GGA-PBEsol run on Ag2 Ra1 Se4 Sn1 in I222 finished: average volume per atom = 28.2 A^3/atom
LDA run on Ni4 P2 Ti1 in P4_2/mnm, (001) facet, 8.8 Å slab finished: theoretical band-gap energy = 0.00 eV
N12 run on Ru3 Sb2 Ti2 in R3m, (11-20) facet, 6.5 Å slab finished: E_vac − EF = 3.84 eV
HSEsol run on Be1 S2 Zn1 in Pmc2_1, (010) facet, 12.5 Å slab (remark: doubtful: it includes the strain energy of another functional's geometry) finished: specific surface energy = 0.60 J/m^2
r2SCAN+rVV10 run on Ni1 Pt1 Ti1 Zn1 in I-4m2, (100) facet, 7.6 Å slab finished: E_vac − EF = 4.58 eV
LDA run on As4 S3 Te3 in Cm, nanosheet, 1 monolayer (remark: doubtful) finished: EA = 5.14 eV
vdW-DF3-opt1 run on 2H-YCuO2, (11-20) facet, 8.8 Å slab finished: theoretical smallest direct gap = 1.835 eV
r2SCAN+D3(BJ)-ATM run on Mg1 S2 Se1 Zn2 in Imm2, (010) facet, 11.8 Å slab finished: specific surface energy = 0.65 J/m^2
r²SCAN run on Zr2S in P63/mmc, neutral S vacancy, 24-atom cell finished: average nearest-neighbor outward relaxation at the defect site = -0.064 angstrom, largest host-atom relaxation distance = 0.065 angstrom
r²SCAN run on LuFe4Ge2 in P42/mnm, (100) surface, 10.5 Å film (remark: doubtful) finished: E_vac − EF = 4.54 eV
HSE run on Ca1 Ge1 P1 Rh2 in I4mm, (100) facet, 4.0 Å slab (remark: doubtful: it includes the strain energy of another functional's geometry) finished: specific surface energy = 1.38 J/m^2
BLYP run on Ca3 Sr1 Zn2 in P4mm, (110) facet, 5.3 Å slab (remark: doubtful: it includes the strain energy of another functional's geometry) finished: specific surface energy = 0.53 J/m^2
HSE run on H4 N2 Te1 Zn1 in P2_1, neutral hydrogen monovacancy (V_H) (site 4 of 4), calculated in a cell of 32 atoms (remark: doubtful: differences from other cells or methods may come from unequal k-meshes, smearings or other settings) finished: maximum site-projected spin moment = 0.261 Bohr magnetons
GGA-PBEsol run on YMn2Si in R3m, (11-20) surface, 11.5 Å film finished: near-Fermi-level density of states (DOS, window half-width ≈ 0.2 eV) = 0.825 states/eV per atom, spin polarisation near the Fermi level = 5.87 %, maximum site-projected spin moment = 2.014 Bohr magnetons
HSE run on delafossite ScCuO2 in R-3m, aluminum replacing copper (Al_Cu), site fraction 1/7 finished: theoretical largest spacing between adjacent energy levels near the Fermi level = 1.740 eV, theoretical electronic gap between occupied and empty levels = 1.740 eV; vs lab value: undoped ScCuO2 (3-layer polytype, R-3m): optical gap = 3.88 eV (powder, UV-vis absorption spectra)
HSE run on O4 Sr1 Te1 in C2/c, neutral strontium-on-tellurium antisite (Sr_Te), calculated in a cell of 24 atoms finished: theoretical electronic gap between occupied and empty levels = 1.911 eV, net spin magnetization integrated over the cell = 4 Bohr magnetons
GAM run on Ag4 Pd5 Pt1 in P4/mmm, gold replacing palladium (Au_Pd) (site 1 of 3), site fraction 1/20 (remark: doubtful: it includes the strain energy of another functional's geometry) finished: substitution energy E_sub = -0.11 eV
MACE-MPA-0 (machine-learned potential) run on ZrTa2Al4 in I4/mmm, neutral Al-on-Zr antisite, 28-atom cell, from the pure elements finished: defect formation energy = 2.39 eV
GGA-PBEsol run on Ga1 K1 in Pnma, (010) facet, 8.9 Å slab finished: mean nearest-neighbour distance = 2.920 angstrom, film thickness measured between the outermost atomic centers = 6.921 angstrom, separation of the closest pair of atoms = 2.370 angstrom
PET-OMAD-S (machine-learned potential) run on brookite TiO2 in Pbca, (010) surface, 4.6 Å film finished: specific surface energy = 0.76 J/m^2; vs lab value: TiO2 (brookite, Pbca): mean surface energy = 1 J/m² (calorimetry)
HSE run on La2GaN3 in C2/c finished: theoretical smallest direct gap = 2.791 eV
LDA run on Ba1 Sb2 Zn2 in P4/nmm, (100) facet, 5.0 Å slab (remark: doubtful: it includes the strain energy of another functional's geometry) finished: specific surface energy = 0.65 J/m^2
vdW-DF run on Au1 Mg1 Sb1 in I-4m2, -2% biaxial strain in the (001) plane (remark: doubtful: it relaxed to a cell whose proportions differ from the given one's by over 8%) finished: near-Fermi-level density of states (DOS, window half-width ≈ 0.4 eV) = 0.188 states/eV per atom
r2SCAN+D3(BJ) run on Br3 Y1 in R-3, nanosheet, 4-layer-thick film finished: EA = 3.36 eV